First-principles data

## TaAu2 (space group I4/mmm), on the lattice of HfAu2
hybrid DFT (HSE06) results
computed band gap E_g: 0.00 eV

## Te2O2I7Br (space group #1)
rVV10 results
volume: 37.8 Å^3/atom

## CaZn2 (space group #227)
DFT (r2SCAN) results
volume: 19.6 Å^3/atom

## MgRuSn2O6 (space group #12)
hybrid DFT (HSE06) results
maximum local spin moment: 0.855 Bohr magnetons

## Cs2CdTe2 (space group #72)
PET-MAD-S 1.6 (machine-learned potential) results
K_0: 15 GPa

## PtAg8 (space group I4/mmm)
hybrid DFT (HSE06) results
volume: 17.3 Å^3/atom

## SnVSe2Te2 (space group P3m1)
rVV10 results
ΔH_f: -0.19 eV per atom

## wurtzite zinc selenide (space group #186), at p = 3 GPa
DFT (PBEsol) results
lattice parameter along the a axis: 3.923 angstrom
length of lattice vector c: 6.455 angstrom
theoretical density: 5.573 g/cm^3
average nearest-neighbor distance: 2.408 angstrom
minimum first-shell distance around Zn: 2.408 angstrom
longest Zn–X distance (X = first-shell neighbor): 2.411 angstrom
measured: ZnSe (hexagonal, P63mc) at ambient pressure: a = 4, c = 6.54 Å; ZnSe (wurtzite, P63mc) at ambient pressure: density = 5.26 g/cm³ (300 K)

## Fe4HfSi3 (space group #123)
DFT (LDA) results
volume: 11.1 Å^3/atom

## Sc2Se2Te (space group #71)
AK13 results
average ε_∞: 8.742
directionally averaged long-wavelength refractive index: 2.957

## Sr8RuRh3 (space group Pm-3m)
DFT (r2SCAN) results
minimum optical phonon frequency ω_min at the Γ point (imaginary modes negative): -44.96 cm⁻¹

## AuPd2In (space group #123)
PET-MAD-S 1.6 (machine-learned potential) results
remark: without LO-TO splitting
highest-frequency Γ mode without LO–TO splitting: 174 cm⁻¹

## SrRuRhP2 (space group #119)
SevenNet-l3i5 (machine-learned potential) results
minimum optical phonon frequency ω_min at the Γ point (imaginary modes negative): 66.04 cm⁻¹

## NaIn3 (space group #139)
PET-OMAD-S (machine-learned potential) results
remark: without LO-TO splitting
highest-frequency Γ mode without LO–TO splitting: 178 cm⁻¹

## Al4AsSb3 (space group P3m1)
PET-OMat-S (machine-learned potential) results
Hill-averaged shear modulus G_H: 29.36 GPa
polycrystalline Young's modulus (Hill): 73.99 GPa
single-crystal elastic constant C11: 92.96 GPa
single-crystal elastic constant C12: 34.80 GPa
single-crystal elastic constant C13: 24.13 GPa
single-crystal elastic constant C33: 110.4 GPa

## KAgZn3O4 (space group Cm), +2.4% biaxial strain in the (010) plane, other dimensions held
hybrid DFT (HSE06) results
computed band gap E_g: 1.61 eV

## WAs2 (space group C2/m), -1.2% biaxial strain in the (010) plane
v2-sregTM results
DOS within ~0.2 eV of E_F: 0.388 states/eV per atom

## IrSiGe (space group Pmn21)
DFT (LDA) results
remark: without LO-TO splitting
highest-frequency Γ mode without LO–TO splitting: 460 cm⁻¹

## aluminium sulfide (space group #12), ε_biax = -2% in the (001) plane
MACE-MPA-0+D3(BJ) (machine-learned potential) results
volume: 21.3 Å^3/atom

## CuHg2GaSe4 (space group #82), under +1.5% shear between [110] and [001]
SevenNet-0 (machine-learned potential) results
remark: without LO-TO splitting
highest-frequency Γ mode without LO–TO splitting: 216 cm⁻¹

## Ga3NAs2 (space group I-4m2), +1.5% biaxial strain in the (001) plane, other dimensions held
DFT (PBEsol) results
elastic strain energy: 5.181 meV/atom
average in-plane stress (tensile positive): 2.956 GPa

## half-Heusler MnCoTe, -3% [111] uniaxial strain
PET-OMat-S (machine-learned potential) results
minimum optical phonon frequency ω_min at the Γ point (imaginary modes negative): 178.0 cm⁻¹

## RbSrCO3F (space group #187), ε_biax = +2% in the (10-10) plane
DFT (r2SCAN) results
volume: 17.1 Å^3/atom
measured: unstrained RbSrCO3F (P-6m2): volume = 16.65 Å³/atom (293 K, diffraction)

## ErPtP (space group #216)
SOGGA11 results
ΔH_f: -1.02 eV per atom